| compound | symmetry | method | result | measured |
|---|---|---|---|---|
| Cs$_2$TlBiBr$_6$ | R$\bar{3}$ | r2SCAN+rVV10 | formation energy -1.38 eV per atom | - |
| Si$_3$O$_4$Br$_2$Cl$_2$ | I$\bar{4}$ | DFT (r2SCAN) | calculated energy gap 5.80 eV | - |
| hexagonal samarium manganite | - | hybrid DFT (HSE06) | formation energy -2.78 eV per atom | - |
| ordered Mg$_{0.5}$Cd$_{0.5}$S | F$\bar{4}$3m | r2SCAN+rVV10 | formation energy -1.21 eV per atom | - |
| Cs2NaAlAs2 | Ibam | DFT (PBE) | magnetic moment per atom 0.00 Bohr magnetons per atom | - |
| Mg$_2$MnCrTe$_4$ | I$\bar{4}$2m | DFT (PBE) | magnetic moment per atom 0.00 Bohr magnetons per atom | - |
| Ti3Re3GeSi2 | P-62m | DFT (r2SCAN) | magnetic moment per atom 0.00 Bohr magnetons per atom | - |
| TmMn$_6$Ga$_2$Sn$_4$ | P6/mmm | DFT (r2SCAN) | cell volume per atom 18.0 Å³ per atom | - |
| Mg$_2$Cu$_3$Si | P6$_3$/mmc | DFT (r2SCAN) | formation energy -0.24 eV per atom | - |
| LiMn$_2$Ti$_3$O$_8$ | C2/m | r2SCAN+U | formation energy -2.83 eV per atom | - |
| Al$_2$CrSe$_4$ | C2/m | DFT (r2SCAN) | magnetic moment per atom 0.00 Bohr magnetons per atom | - |
| dicobalt arsenide | P$\bar{6}$2m | DFT (r2SCAN) | cell volume per atom 12.1 Å³ per atom | - |
| KBaRe2O6 | P4/mmm | DFT (r2SCAN) | G 104 GPa; tensile modulus 267 GPa | - |
| LaCu$_3$Mn$_4$O$_{11}$ | Cm | DFT (r2SCAN) | calculated energy gap 0.00 eV | - |
| LiBF4 | Cmcm | a fit to the RPA's screening (on r2SCAN's bands) | inverse screening radius 1.53 Å⁻¹ | - |
| Ti$_3$NbHg$_2$C$_2$ | P3m1 | DFT (r2SCAN) | G 74 GPa; tensile modulus 190 GPa | - |
| BaSrSi$_2$O$_6$ | P2$_1$ | hybrid DFT (HSE06) | calculated energy gap 6.27 eV | - |
| CaCdF$_4$ | R$\bar{3}$m | AFQMC on cohesion (against r2SCAN) | ΔE$_{coh}$ (AFQMC − DFT) -0.10 eV per atom | - |
| K2Mg(CO3)2 | R-3m | DFT (r2SCAN) | bulk modulus B 64 GPa | bulk modulus 57 GPa (single crystal, synchrotron single-crystal XRD in a diamond-anvil cell) |
| NbBO4 | I41/amd | DFT (r2SCAN) | theoretical density 5.23 g/cc; cohesive energy of the solid 6.80 eV per atom | density 5.27 g/cm³ (zircon type, X-ray density) |
| ordered Si$_4$Sb$_{0.5}$As$_{0.5}$ | R3m | r2SCAN+rVV10 | formation energy 0.03 eV per atom | - |
| CuAs2Cl | P21/m | DFT (r2SCAN) | cell volume per atom 22.6 Å³ per atom | - |
| CsKIBr | Pmma | DFT (PBE) | cell volume per atom 59.1 Å³ per atom | - |
| LiWS$_2$ | P$\bar{1}$ | DFT (r2SCAN) | formation energy -0.97 eV per atom | - |